Task: estimate the rVV10 result for Cu₂SiO₃ in #36 (+1.6% isotropic strain within the (100) plane) (remark: doubtful).
Answer: unit cell dimension a 9.155 angstrom

Q: What does PET-OMat-S (machine-learned potential) give for ReAlPb in #107?
A: The formation energy from the elements is 0.4 eV per atom.

Task: estimate the r2SCAN+SOC result for IrCu₇ in #123.
Answer: DOS near E_F (about ±0.2 eV) 0.479 states/eV per atom

Q: What does HSE give for ZnAlBiS in #160?
A: The calculated energy gap is 0.0 eV.

In experiments on unstrained MoP (P-6m2), the volume is 14.35 Å³/atom (diffraction).
Q: What does BLYP give for hexagonal MoP (-1% isotropic strain within the (112̄0) plane)?
A: The atomic volume is 15 Å³/atom.

Task: estimate the GGA-PBEsol result for CuYTe₂ in #122 (remark: without LO-TO splitting).
Answer: ω_max(Γ) 181 cm^-1

Task: estimate the GGA-PBEsol result for Fe₄As₃PTe₄ in #1.
Answer: electron effective mass m* 0.95 m0

Task: estimate the optB88-vdW result for Ga₅N₄Sb in #119.
Answer: atomic volume 15 Å³/atom